Simulation summary

With r²SCAN, we obtain for La$_2$ZnC$_2$ (I4/mmm) a volume of 19.8 Å³ per atom. Calculations on Cu$_3$Ba$_2$ (R$\bar{3}$m) with MACE-MPA-0 (machine-learned potential) yield a volume of 29.6 Å³ per atom. With GGA-PBEsol, we obtain for Ga$_2$HgO$_2$Se$_2$ (P1) a volume of 19.7 Å³ per atom. Calculations on MnMg$_2$N$_3$ (P$\bar{1}$) with GGA-PBEsol yield a volume of 11.6 Å³ per atom. Calculations on Al$_2$LaBaO$_6$ (P4/mmm) with GGA-PBEsol yield a volume of 11.4 Å³ per atom. With MACE-MPA-0 (machine-learned potential), we obtain for In$_2$Ir (Fddd) (-2.25% axial strain in the [100] direction) a volume of 20.3 Å³ per atom. Calculations on Al$_8$Ni$_4$PtCo (P2/m) with r²SCAN yield a volume of 13.3 Å³ per atom. With GGA-PBEsol, we obtain for SnGeSb (P-3m1) a volume of 33.2 Å³ per atom. Calculations on BiSbTe2Se2 (Cm) with GGA-PBEsol (remark: doubtful: the cell's symmetry or starting geometry may have kept it from a lower structure) yield a volume of 32.1 Å³ per atom. With GGA-PBEsol, we obtain for Co3Pt2Cu (C2/m) (-1.5% biaxial strain in the (001) plane) a volume of 12.2 Å³ per atom. Calculations on WV$_2$Si$_6$ (C222) (-1% axial strain in the [001] direction) with r²SCAN yield a volume of 12.7 Å³ per atom. Calculations on AlNi2Cu5 (C2/m) (at 20 GPa) with GGA-PBEsol yield a volume of 10.3 Å³ per atom. With PET-OMat-S (machine-learned potential), we obtain for Ti$_3$PbO$_7$ (P2$_1$/m) (-1.5% axial strain in the [010] direction) a volume of 12.5 Å³ per atom. With MACE-MPA-0+D3(BJ) (machine-learned potential), we obtain for SnMg$_2$SiN$_4$ (I$\bar{4}$2m) (3 GPa) a volume of 11.9 Å³ per atom. With rVV10, we obtain for C$_6$H$_6$BrN (P2$_1$/m) (6 GPa) a volume of 8.7 Å³ per atom. When C6H6BrN (P21/m) at ambient pressure is measured, the volume is 11.43 Å³/atom (120 K, diffraction). With optB88-vdW, we obtain for Sc3Cu (Pm-3m) a volume of 20.0 Å³ per atom. With MACE-MPA-0 (machine-learned potential), we obtain for Rh$_2$IrSc (P4/mmm) a volume of 15.3 Å³ per atom. Calculations on AsF3 (P63/mmc) with PET-OMat-S (machine-learned potential) yield a volume of 11.0 Å³ per atom. Calculations on SrO2 (Pa-3) with GGA-PBEsol yield a volume of 15.7 Å³ per atom. As measured, SrO2 (I4/mmm) has a volume of 13.76 Å³/atom (diffraction). Calculations on Pd$_2$FeTi (I4/mmm) with r2SCAN-L yield a volume of 14.5 Å³ per atom. Calculations on Ir2Pt5Ge3Si5 (R3m) with GGA-PBEsol yield a volume of 16.8 Å³ per atom. With GGA-PBEsol, we obtain for ferrite (iron) a volume of 11.0 Å³ per atom. Measurements on it find a volume of 11.73 Å³/atom (diffraction). Calculations on Hf3Ta5N8 (Amm2) with r2SCAN+SOC yield a volume of 10.9 Å³ per atom. With PET-OMat-S (machine-learned potential), we obtain for Ga$_3$ZnFe$_4$ (R$\bar{3}$m) (-2.4% axial strain in the [1$\bar{1}$00] direction) a volume of 12.7 Å³ per atom.